First-principles data

Calculations on Mn<sub>2</sub>FeNiSb<sub>2</sub> (P-4m2) with r2SCAN meta-GGA yield a theoretical density of 7.37 g/cm^3 and a cohesive energy of the solid of 3.66 eV atom⁻¹.
Experimentally, Fe3O4 (cubic, Fd-3m) has a formation enthalpy of -1118 kJ/mol. Calculations on Fe<sub>3</sub>O<sub>4</sub> (C2/m) with r2SCAN+U yield an E<sub>f</sub> of -1.6 eV atom⁻¹.
Calculations on BaS<sub>2</sub> (C2/c) with AFQMC on cohesion (against r2SCAN+rVV10) yield an AFQMC correction to the cohesive energy of -0.17 eV atom⁻¹.
Calculations on Cs<sub>2</sub>KFeF<sub>6</sub> (P4/mmm) with r2SCAN+U yield a site magnetic moment (max.) of 4.02 μB, a magnetisation μ<sub>0M</sub> of 0.00 T and an energy by which FM order is favored over the best competing order of -21 meV per magnetic atom.
With r2SCAN meta-GGA, we obtain for Mn<sub>2</sub>PtGa (I4/mmm) a site magnetic moment (max.) of 3.85 μB, a magnetisation μ<sub>0M</sub> of 0.00 T, a magnitude of the spin polarization at the Fermi level of 0.0 % and an energy by which FM order is favored over the best competing order of -88.5 meV per magnetic atom.
Experimentally, MnSbS2Br (C2/m) has a volume of 23.38 Å³/atom (diffraction). With r2SCAN+rVV10, we obtain for MnSbS<sub>2</sub>Br (C2/m) a volume per atom of 23 Å^3/atom.
With r2SCAN+rVV10, we obtain for LiTiPdGa (F-43m) a theoretical density of 6.82 g/cm^3, a cohesive energy of the solid of 3.93 eV atom⁻¹ and a density of states at the Fermi level of 0.395 per eV per atom.
Calculations on MgPt(CN)<sub>2</sub> (C2/c) with DFT (PBEsol) yield a theoretical density of 5.39 g/cm^3 and a density of states at the Fermi level of 0.09 per eV per atom.
Calculations on Al(OH)F<sub>2</sub>·H<sub>2</sub>O (C2/m) with r2SCAN+rVV10 yield an E<sub>f</sub> of -2.3 eV atom⁻¹.
When GeS2 (I-42d) is measured, the volume is 22.88 Å³/atom (diffraction). With r2SCAN+rVV10, we obtain for tetragonal GeS2 (I-42d) a volume per atom of 23 Å^3/atom.
With r2SCAN meta-GGA, we obtain for KBe2AlF8 (C2/m) a bulk elastic modulus of 30 GPa.
Calculations on CsC<sub>8</sub>P (C2/m) with r2SCAN+rVV10 yield a calculated direct band gap of 0.43 eV.
Calculations on Cu3Mn2Cl10 (C2/m) with r2SCAN meta-GGA yield a calculated E<sub>gap</sub> of 0.6 eV.
Calculations on beta-Fe2O(PO4) (I41/amd) with r2SCANh yield an E<sub>f</sub> of -2.1 eV atom⁻¹.
With DFT (PBE), we obtain for delafossite AgAlO<sub>2</sub> (R-3m) an E<sub>f</sub> of -1.9 eV atom⁻¹.
With r2SCAN meta-GGA, we obtain for NaVH<sub>4</sub> (P4/mmm) a volume per atom of 8 Å^3/atom.
Calculations on MnCoSi (P-3m1) with r2SCAN+rVV10 yield an E<sub>f</sub> of -0.4 eV atom⁻¹.
With r2SCAN meta-GGA, we obtain for Ba<sub>2</sub>BiMnO<sub>6</sub> (Fm-3m) a site magnetic moment (max.) of 2.79 μB, a magnetisation μ<sub>0M</sub> of 0.00 T, a magnitude of the spin polarization at the Fermi level of 0.0 % and an energy by which FM order is favored over the best competing order of -30 meV per magnetic atom.
Calculations on orthorhombic LiRhSiO₄ (Imma) with r2SCAN meta-GGA yield a calculated direct band gap of 2.06 eV.
Calculations on K<sub>2</sub>InAlS<sub>4</sub> (I-4) with r2SCAN+rVV10 yield an E<sub>f</sub> of -1.3 eV atom⁻¹.
Calculations on ZrSiSb (Pnma) with r2SCAN meta-GGA yield a theoretical density of 6.48 g/cm^3, a formation energy with respect to competing phases of 59 meV/atom, a cohesive energy of the solid of 4.90 eV atom⁻¹ and a density of states at the Fermi level of 0.37 per eV per atom.
Experimentally, La3Al (hexagonal, P63/mmc) has a density of 5.971 g/cm³ (X-ray density). Calculations on La<sub>3</sub>Al (Pmmn) with r2SCAN meta-GGA yield a theoretical density of 6.00 g/cm^3, a formation energy with respect to competing phases of 26 meV/atom, a cohesive energy of the solid of 4.08 eV atom⁻¹ and a density of states at the Fermi level of 1.06 per eV per atom.
With r2SCAN+U, we obtain for Rb3NiO2(O2)2 (P-1) a volume per atom of 20 Å^3/atom.
Measurements on FeAl3 (C2/m) find a formation enthalpy of -112 kJ/mol, or -0.291 eV/atom. With DFT (PBEsol), we obtain for FeAl<sub>3</sub> (P6<sub>3</sub>/mmc) an E<sub>f</sub> of -0.3 eV atom⁻¹.
Calculations on GdPdSn (Pnma) with DFT (PBE) yield an E<sub>f</sub> of -0.9 eV atom⁻¹.
With HSE06 hybrid DFT, we obtain for CsPF<sub>6</sub> (R-3) a calculated E<sub>gap</sub> of 10.0 eV.
With r2SCAN, of the electrons alone, at long wavelengths, we obtain for AsSeI (P3m1) a RI of 3.675 and a n<sub>max</sub> − n<sub>min</sub> of 1.329.
With r2SCAN+U, we obtain for LiNiCoF6 (P42nm) a theoretical density of 4.14 g/cm^3 and a formation energy with respect to competing phases of -2 meV/atom.
With r2SCAN+U, we obtain for Sr2CoFeO6 (I4/mmm) a theoretical density of 5.62 g/cm^3, a formation energy with respect to competing phases of 32 meV/atom and a density of states at the Fermi level of 0.12 per eV per atom.
Calculations on FeTa<sub>2</sub>O<sub>6</sub> (Fddd) with DFT (PBE) yield an E<sub>f</sub> of -2.4 eV atom⁻¹.
With r2SCAN meta-GGA, we obtain for Ra3PbO5 (I4/mcm) a volume per atom of 20 Å^3/atom.
When CrSi2 (P6422) is measured, the volume is 12.02 Å³/atom (diffraction). Calculations on CrSi<sub>2</sub> (I4/mmm) with r2SCAN meta-GGA yield a volume per atom of 12 Å^3/atom.